Calculated properties

AuSrSi in P3m1, no. 156, neutral missing Si atom (v(Si)), 54-atom host supercell by DFT (r2SCAN) → N(E) within ~0.4 eV of EF 0.487 states/eV per atom
Sn₂Ni₃CoY₄ in Cm, no. 8 by DFT (r2SCAN) → mass density 6.826 g/cm^3, mean NN distance 2.624 Å, cell parameter a 7.712 Å, b 7.551 Å, cell length c 7.181 Å, conventional unit-cell parameter β 105.6 deg
(1 0 0)-oriented Au₃Mn surface in I4/mmm, no. 139, 8.0 Å thick film by BEEF-vdW (remark: doubtful: it includes the strain energy of another functional's geometry) → specific surface energy 1.0 J/m^2
Al₃IrTa₂ in P6₃/mmc, no. 194, neutral missing Ir atom (v(Ir)), 36-atom cell, chemical potentials of the pure elements by DFT (LDA) (remark: doubtful: it includes the strain energy of another functional's geometry) → E_f 3.5 eV
Ni₂MoSi₃ in Pmc2₁, no. 26 by DFT (r2SCAN) → cell parameter a 3.412 Å, b 8.658 Å, cell length c 5.190 Å
(101̄0)-oriented In₃Ir₂Sc₃ surface in P6̄2m, no. 189, 6.4 Å thick film by DFT (PBEsol) → workfunction 3.7 eV
Hf2TaMoSi2 in Pmc21, (110) surface, 9.7 Å film by DFT (r2SCAN) → mean NN distance 2.593 Å, film thickness measured between the outermost atomic centers 8.764 Å, shortest nearest-neighbor distance 2.509 Å
(1 1 0)-oriented AlMo surface in Fd3̄m, no. 227, 8.7 Å thick film by DFT (r2SCAN) → workfunction 4.6 eV
scheelite-type MoBaO₄ in I4₁/a, no. 88, Gd replacing Mo (Gd(Mo)), 1 out of 4 by DFT (r2SCAN) → computed width of the largest electronic gap close to EF 2.255 eV, computed gap between the highest occupied and lowest unoccupied levels 1.127 eV [experiment: undoped MoBaO4 (I41/a): band gap = 4.43 eV (Urbach fit of absorption edge)]
(112̄0)-oriented ScPo surface in P6₃/mmc, no. 194, 8.0 Å thick film by DFT (LDA) → specific surface energy 0.7 J/m^2
Sc₂S₃ in R3̄c, no. 167 by HISS → computed Eg^dir 3.355 eV [experiment: Sc2S3 (Fddd): band gap = 2.8 eV]
Mg5Pt3 in P-1, neutral Mg vacancy (site 3 of 3), 32-atom cell by DFT (r2SCAN) → N(E) within ~0.4 eV of EF 0.321 states/eV per atom